Computed values

- platinum diselenide, sheet: LDA electron affinity 4.56 eV
- C1 Ga1 Y3 in Pm-3m: r2SCAN volume 22.9 Å³/atom
- GeSSe, sheet, two layers, turned 180°, S over Se: PBE+D3(BJ) lattice constant a 3.494 Å, mean distance to the nearest neighbour 2.477 Å, height between the outermost atoms 9.507 Å, spacing of the two layers' centres 6.578 Å
- tin(IV) sulfide, sheet, two layers, parallel, S over S: MACE-MPA-0+D3(BJ) (machine-learned potential) binding energy of the two layers 0.209 J/m²
- LiGaSe2 in P-3m1: PBEsol hole mass (harmonic mean over directions) 0.397 m_e, highest zone-centre vibration of the computed cell 324.9 cm⁻¹
- Ga2 In2 P1 Sb3 in P-42m, 2 + 2 superlattice: PET-OMAD-S (machine-learned potential) shear modulus (Hill average) 22.83 GPa, Young's modulus (Hill average) 59.40 GPa, Poisson's ratio (Hill average) 0.301, Vickers hardness (empirical estimate) 3.447 GPa, longitudinal speed of sound in a polycrystal 3.830 km/s, transverse speed of sound in a polycrystal 2.043 km/s
- Ni1 Pt1 Si2 in Pmn21: PET-OMat-S (machine-learned potential) volume 13.8 Å³/atom
- cadmium(II) bromide, sheet: PET-OMAD-S (machine-learned potential) (remark: doubtful: it includes the strain energy of another functional's geometry) formation energy -0.98 eV/atom
- gallium(II) sulfide, sheet, two layers, parallel, S over S: HSE06@PBE ionization potential 6.61 eV
- 3R-MoSSe in R3m: GW (G0W0 from PBE) theoretical band gap 1.00 eV [experiment: MoSSe (P3m1): band gap = 1.96 eV (film, 1 layer, 13 K, scanning tunnelling spectroscopy)]
- gallium(II) telluride, sheet: PBE+D3(BJ) theoretical smallest direct gap 1.948 eV
- Ge4 La1 Y1 in P6/mmm, 1 + 1 superlattice: PBE (remark: doubtful: it includes the strain energy of another functional's geometry) formation energy -0.58 eV/atom